Compound	Symmetry	System	measured	Functional	Remark	Electron affinity [eV]
thortveitite-type yttrium disilicate	-	(110) surface plane, 5.4 Å film	-	HSE06@PBE	-	2.07
SnPt₂S₃Se₃	Cm, monoclinic	two-dimensional (2D) nanosheet, 1 layer	-	SCAN	doubtful	4.47
AlSb	F-43m	(110) surface, 8.7 Å film	electron affinity 3.65 eV (single crystal, (110) face, photoelectric threshold minus gap)	PBE+D4	-	4.23
SnSiGe₂	P3m1, trigonal	(11-20) surface plane, 4.1 Å film, hydrogen-capped	-	r2SCAN	-	2.74
HfMoO5	Pmn21	(100) surface, 7.7 Å film	-	PBEsol	-	4.96
WTeS	C2/m, monoclinic	two-dimensional (2D) nanosheet, 2 layers	-	r2SCAN	-	3.72
Sn₂GeSi	P3m1, trigonal	(11-20) surface plane, 4.2 Å film, hydrogen-capped	-	r2SCAN	-	2.94
InBPAs	P3m1, trigonal	(11-20) surface plane, 5.6 Å film	-	revPBE	-	4.65
BaLi₂GeS₄	I-42m, tetragonal	(100) surface plane, 13.4 Å film	-	PBE	-	3.93
HfZrS2Se2	Cm	sheet, 1 layer	-	LDA	-	5.47
Al₂SeS	R3m, rhombohedral	two-dimensional (2D) nanosheet, 2 layers	-	PBE+D3(BJ)	doubtful	4.03
beta-zirconium nitride chloride	-	two-dimensional (2D) nanosheet, 1 layer	-	r2SCAN	-	4.75
W2SSe3	Pmc21	sheet, 1 layer	-	HSE06@PBE	doubtful	3.44
Sn₃Se₄S₂	P-1, triclinic	two-dimensional (2D) nanosheet, 2 layers	-	PBE+D3(BJ)	-	5.24
Ga₄TeSeS₂	-	two-dimensional (2D) nanosheet	-	LDA	doubtful	4.13
Si2CGe	Pmn21	(100) surface, 8.6 Å film	-	PBEsol	-	4.38
ZnSiN2	P3m1	(11-20) surface, 7.6 Å film	-	PBE	-	4.06
GaInPSb	R3m, rhombohedral	(11-20) surface plane, 8.5 Å film	-	PBE	-	3.83
chalcopyrite AgGaS2	I-42d	(110) surface, 8.0 Å film	-	HSE06@PBE	-	3.91
ScAlN₂	P3m1, trigonal	(11-20) surface plane, 8.3 Å film	-	PBEsol	-	2.18
wurtzite zinc sulfide	-	(10-10) surface plane, 13.1 Å film	ZnS (zincblende, F-43m): electron affinity 3.9 eV	PBEsol	-	3.75
Al₃InP₂Sb₂	Cm, monoclinic	(010) surface plane, 10.6 Å film	-	PBE+D3	-	4.29
PtSiS	P2₁3, cubic	(001) surface plane, 11.7 Å film	-	PBE	-	4.92
Mo₂SeS₃	Cm, monoclinic	two-dimensional (2D) nanosheet, 2 layers	-	PBE+D3(BJ)	doubtful	4.17
In₃PAs₂	P3m1, trigonal	(11-20) surface plane, 8.5 Å film	-	HSE06	-	3.74
rock-salt SrTe	Fm-3m	(001) surface, 13.4 Å film	SrTe (Fm-3m): electron affinity 2.4 eV (temperature dependence of conductivity and thermionic emission)	PBE	-	2.65
Sn₃GeS₄	-	two-dimensional (2D) nanosheet	-	PBEsol	doubtful	3.30
cadmium chloride	R-3m, rhombohedral	two-dimensional (2D) nanosheet, 1 layer	-	LDA	-	4.58
IGZO	R3m, rhombohedral	(11-20) surface plane, 5.0 Å film	-	vdW-DF2	-	4.96
α-germanium telluride	-	(11-20) surface plane, 10.4 Å film	GeTe (R3m): electron affinity 4.2 eV (2e+20 carriers per cm³, from Al-Al2O3-GeTe junction, tunnelling)	r2SCAN	-	4.16
MgLiBi	F-43m	(110) surface, 9.2 Å film	-	PBE+D3(BJ)	doubtful: the cells may differ in a second way, such as a distortion that only some of them made, so their differences needn't come from the stated change	3.27
GaAlP₂	P3m1, trigonal	(11-20) surface plane, 11.5 Å film	-	HSE06@PBE	-	3.75